First-principles data

Q: What does r2SCAN meta-GGA give for orthorhombic FeLaSb<sub>3</sub> [Pbcm]?
A: The cell volume per atom is 25.6 Å3/atom.

Task: estimate the r2SCAN meta-GGA result for orthorhombic VTiLiO<sub>4</sub> [Imma].
Answer: cell volume per atom 10.3 Å3/atom

Q: What does r²SCANh give for Sb2Se3 [P-3m1]?
A: The cell volume per atom is 28.6 Å3/atom.
Experiment gives Sb2Se3 (Pnma) a volume of 26.92 Å³/atom (diffraction).

Q: What does r²SCAN+rVV10 give for rhombohedral PbLiBr<sub>3</sub> [R3c]?
A: The cell volume per atom is 28.6 Å3/atom.

Task: estimate the r2SCAN meta-GGA result for rhombohedral Fe<sub>6</sub>LiGe<sub>4</sub> [R-3m].
Answer: cell volume per atom 13.1 Å3/atom
As measured, it has a volume of 13.13 Å³/atom (diffraction).

Task: estimate the r²SCAN+U result for orthorhombic TaNiSr<sub>4</sub>O<sub>8</sub> [Cmmm].
Answer: cell volume per atom 13.8 Å3/atom

Task: estimate the DFT (PBE) result for orthorhombic LaPSe [Pnma].
Answer: cell volume per atom 24.3 Å3/atom

Q: What does r2SCAN meta-GGA give for orthorhombic Hg<sub>4</sub>Sc<sub>3</sub>C [Immm]?
A: The cell volume per atom is 19.8 Å3/atom.

Q: What does HSE06 hybrid DFT give for rhombohedral lithium fluoride [R3m]?
A: The cell volume per atom is 8.1 Å3/atom.
In experiments on LiF (Fm-3m), the volume is 8.17 Å³/atom (diffraction).

Q: What does r²SCAN+rVV10 give for half-Heusler CaLiP?
A: The cell volume per atom is 22.6 Å3/atom.

Task: estimate the r²SCAN+D4 result for monoclinic CuLuSe<sub>2</sub> [P2/m].
Answer: cell volume per atom 21.9 Å3/atom

Task: estimate the r2SCAN meta-GGA result for cubic PdIrCo<sub>6</sub> [Fm-3m].
Answer: cell volume per atom 12.1 Å3/atom

Task: estimate the DFT (PBE) result for triclinic Li<sub>2</sub>Cs<sub>2</sub>GeO<sub>4</sub> [P-1].
Answer: cell volume per atom 17.5 Å3/atom
When Li2Cs2GeO4 (P-1) is measured, the volume is 16.72 Å³/atom (diffraction).

Q: What does r²SCAN+U give for trigonal CrCaAgF<sub>6</sub> [P-31c]?
A: The cell volume per atom is 14.0 Å3/atom.

Task: estimate the r2SCAN meta-GGA result for tetragonal CoLaBaO<sub>4</sub> [P4/nmm].
Answer: cell volume per atom 13.6 Å3/atom

Task: estimate the DFT (PBE) result for NaBF4 [I-4].
Answer: cell volume per atom 22.3 Å3/atom
In experiments on NaBF4 (Cmcm), the volume is 12.11 Å³/atom (diffraction).

Q: What does r2SCAN meta-GGA give for SrGaN [P4/nmm]?
A: The cell volume per atom is 18.7 Å3/atom.

Task: estimate the r²SCAN+rVV10 result for Ca2SeI2 [R-3m].
Answer: cell volume per atom 33.8 Å3/atom

Q: What does r²SCAN+rVV10 give for orthorhombic bismuth niobate [Cmc2<sub>1</sub>]?
A: The cell volume per atom is 13.6 Å3/atom.
In experiments on BiNbO4 (P-1), the volume is 13.55 Å³/atom (diffraction).

Q: What does r2SCAN meta-GGA give for tetragonal ytterbium orthovanadate [P4/nbm]?
A: The cell volume per atom is 11.3 Å3/atom.
Experiment gives YbVO4 (I41/amd) a volume of 12.87 Å³/atom (diffraction).

Task: estimate the DFT (PBE) result for tetragonal Mo<sub>2</sub>NdBaO<sub>6</sub> [P4/mmm] (spin-unpolarized).
Answer: cell volume per atom 13.1 Å3/atom

Task: estimate the r2SCAN meta-GGA result for cubic Pa<sub>3</sub>P<sub>4</sub> [I-43d].
Answer: cell volume per atom 20.4 Å3/atom
As measured, it has a volume of 20.00 Å³/atom (diffraction).

Q: What does DFT (PBE) give for hexagonal BiPd [P6/mmm]?
A: The cell volume per atom is 23.8 Å3/atom.
As measured, BiPd (P63/mmc) has a volume of 22.04 Å³/atom (diffraction).

Task: estimate the r²SCAN+U result for orthorhombic molybdenum tetrafluoride [Cmmm].
Answer: cell volume per atom 11.4 Å3/atom